First-principles data

DFT-PBE gives the (110) facet of PdCo2Mn (P4mm) (7.8 Å slab) a mean NN distance of 2.451 angstrom, a film thickness (nucleus to nucleus) of 6.193 angstrom and a shortest nearest-neighbor distance of 2.287 angstrom. DFT-r2SCAN predicts that a (110) film of AlLi (approx. thickness 11 Å, Cd instead of the outermost Li) has a calculated energy band gap of 0.00 eV. PBEsol+D3(BJ) gives the (0001) facet of Bi2Mg2Ca (P-3m1) (15.2 Å slab) (remark: doubtful: it includes the strain energy of another functional's geometry) a surface energy of 0.82 J m-2. DFT-PBE predicts that the (110) facet of GaSb (4.4 Å slab) has a calculated energy band gap of 0.94 eV. Measurements on bulk GaSb (sphalerite, F-43m) find a band gap of 0.68 eV (298 K). PET-MAD-S 1.6 (machine-learned potential) gives TiSi (Cmmm) a V/N of 14.5 Å^3/atom. RPBE predicts that the (001) facet of rock salt CaSe (11.9 Å slab) has an ionisation energy of 4.62 eV. r2SCAN+D3(BJ) predicts that a sheet of HfSSe (C2/m) (N = 3 layers) has an electron affinity (EA) of 5.12 eV. DFT-HSE06 predicts that the (110) surface of AlSb (F-43m) (17.6 Å film) has a calculated energy band gap of 1.29 eV. In the lab, bulk AlSb (cubic, F-43m) shows a band gap of 1.62 eV (298 K). DFT (LDA) gives Al3AsSb2 (Imm2) a cell parameter a of 4.223 angstrom, a cell length b of 12.66 angstrom, a cell parameter along the c axis of 5.956 angstrom, a mass density of 4.166 g/cm³, a mean NN distance of 2.520 angstrom and a shortest nearest-neighbor distance of 2.452 angstrom. DFT-r2SCAN gives the (110) surface of SrHf5 (P2/m) (11.1 Å film) a WF of 2.87 eV. r2SCAN+rVV10 predicts that a sheet of MoTe2 (P21/m) (N = 3 layers) has a cleavage energy Ecl of 0.36 J m-2. DFT-PBE gives a neutral vacant S site in a sheet of GaS (36-atom host supercell) an electron affinity (EA) of 4.80 eV. DFT-PBEsol gives Sn substituting for Bi (site 1 of 2) in Bi2FeAlO6 (R3) (1 in 8) a cell parameter a of 5.461 angstrom, a cell parameter along the c axis of 13.50 angstrom, a ⟨d⟩ from the doped site to its 6 NNs of 2.171 angstrom and a relative change in mean atomic volume of -0.886 %. HSE06@PBE predicts that the (11-20) facet of AlGaO3 (R3c) (4.9 Å slab) has an ionisation energy of 8.14 eV. DFT-PBE predicts that the (010) facet of SnSi3CGe3 (Cm) (7.7 Å slab) has a WF of 4.82 eV. MACE-MPA-0 (machine-learned potential) gives SnPb4Te4S (C2/m) a Voigt–Reuss–Hill shear modulus of 20.55 GPa, a VRH-averaged elastic modulus E of 52.38 GPa, a max. Γ phonon freq. (computed cell) of 156.7 cm⁻¹ and an alloy formation enthalpy from the C2/m parent compounds Pb4SnTe5 and Pb4SnS5 of 9.738 meV per atom. PW91 predicts that the (10-10) facet of In3Ag2 (P-3m1) (4.1 Å slab) has a mean density of states in a window of roughly ±0.2 eV centred on EF of 0.579 states/eV per atom. PBE+D4 predicts that a sheet of bismoclite (BiOCl) (1-layer-thick film) has an electron affinity (EA) of 4.64 eV. rSCAN predicts that cubic CsSnBr3 (Pm-3m) has a V/N of 39.8 Å^3/atom. PBEsol+D3 gives a neutral vacant O site (site 2 of 6) in ordered Ga0.5Al1.5O3 (Cm) (30-atom host supercell) a calculated largest eigenvalue gap in the neighborhood of the Fermi level of 3.017 eV and a calculated HOMO-LUMO gap of 3.017 eV. When Ga0.5Al1.5O3 (alloy, R-3c) is measured, the band gap is 7.88 eV (film, XPS energy-loss onset). DFT-r2SCAN gives a B substitutional on Si in WSiC2 (R3m) (1/7 substitution) a ΔE_sub of 1.29 eV. DFT-PBEsol predicts that the (010) facet of Ni2Pd3PtSi3 (Amm2) (10.6 Å slab) has a WF of 4.78 eV. DFT-PBEsol predicts that a (001) film of FeSi (film thickness ~9 Å) (remark: doubtful) has a cell parameter a of 4.402 angstrom, a cell length b of 4.402 angstrom, a mean NN distance of 2.275 angstrom and a geometric thickness (center to center of the outermost atoms) of 7.344 angstrom. PET-OMAD-S (machine-learned potential) gives a neutral vacant Al site in AlIn6 (C2/m) (35-atom cell, Al-rich growth conditions) a ΔEf of -0.13 eV.